{"formula": "Ca2GaSi", "sg": "Amm2, #38", "xc": "DFT-PBEsol", "volume [Å³/atom]": 24.3}
{"formula": "HfTi3Si4", "sg": "Pmmm", "xc": "DFT-PBEsol", "volume [Å³/atom]": 14.9}
{"formula": "hexagonal InN", "case": "(11-20) biaxial strain, ε = -0.75%", "xc": "MACE-MPA-0 (machine-learned potential)", "volume [Å³/atom]": 16.0, "lab value": "unstrained InN (P63mc): volume = 15.39 Å³/atom (diffraction)"}
{"formula": "Hf3Si3N8", "sg": "C2, #5", "xc": "PET-OMat-S (machine-learned potential)", "volume [Å³/atom]": 11.9}